Computed values

1. CuHgSiPS2 (010) (space group C2/m, monoclinic): r2SCAN specific surface energy 0.19 J m-2
2. AlSiO3 (space group P-31m): derived from r2SCAN, and from the RPA on the lowest face (on RPBE's orbitals, with r2SCAN's relaxation) Griffith critical stress intensity factor from the random-phase approximation 0.87 MPa √m
3. indium niobium oxide In3Nb4O8 (space group P-6m2, hexagonal): r2SCAN+rVV10 magnetic moment per atom 0.00 μ_B/atom
4. intermetallic Hf6PdZn (space group Pm-3, cubic), neutral Zn vacancy (V(Zn)), Zn-rich regime: r2SCAN+rVV10 defect formation enthalpy ΔHf 3.39 eV
5. Y2ZnSe4 (space group Fd-3m): r2SCAN elastic shear modulus 26 GPa, Young's modulus E 68 GPa
6. cerium thorium oxide CeThO4 (space group P-3m1, trigonal), (01-14) facet: r2SCAN+rVV10 specific surface energy 1.35 J m-2
7. cristobalite-like germanium(IV) selenide (space group I-42d, tetragonal): r2SCAN+rVV10 elastic shear modulus 14 GPa, Young's modulus E 35 GPa [experiment: GeSe2 (amorphous): shear modulus 11 GPa, Young's modulus 27.5 GPa]
8. Be2GaSi2N5 (space group Cc, monoclinic): r2SCAN elastic shear modulus 164 GPa, Young's modulus E 396 GPa
9. intermetallic LiPd2Al3 (10-10) (space group P-3m1, trigonal): r2SCAN vacuum work function 3.63 eV
10. Zn4Ti3Ge3O16 (space group R32, rhombohedral): r2SCAN ε_elec from r2SCAN 4.27
11. neodymium platinum antimonide NdPtSb (space group F-43m, cubic): r2SCAN mean atomic volume 25.4 Å³ per atom
12. NaLiIn2Te4 (space group R-3m): r2SCAN+rVV10 magnetic moment per atom 0.00 μ_B/atom
13. indium gallium telluride InGa3Te4 (space group I422, tetragonal): HSE06 computed smallest direct gap 0.20 eV
14. NdTaO4 (space group P21/c): r2SCAN ε(0) 39.5 [experiment: NdTaO4 (M-type fergusonite, I2/a, C2/c): static permittivity 18.7 (ceramic, 300 K, infrared reflectivity fit)]
15. Sr4Sm4Ga3AlO16 (001) (space group C2, monoclinic), against: CdTe: band alignment in G0W0 (on r2SCAN's bands) (remark: 4f levels left out) G₀W₀ CBO vs. CdTe 4.97 eV, G0W0 valence band offset (hole barrier) from CdTe -0.46 eV, lower of the electron and hole barriers from CdTe (G0W0) -0.46 eV
16. TiAg2Al5 (space group P4/nmm): r2SCAN magnetic moment per atom 0.00 μ_B/atom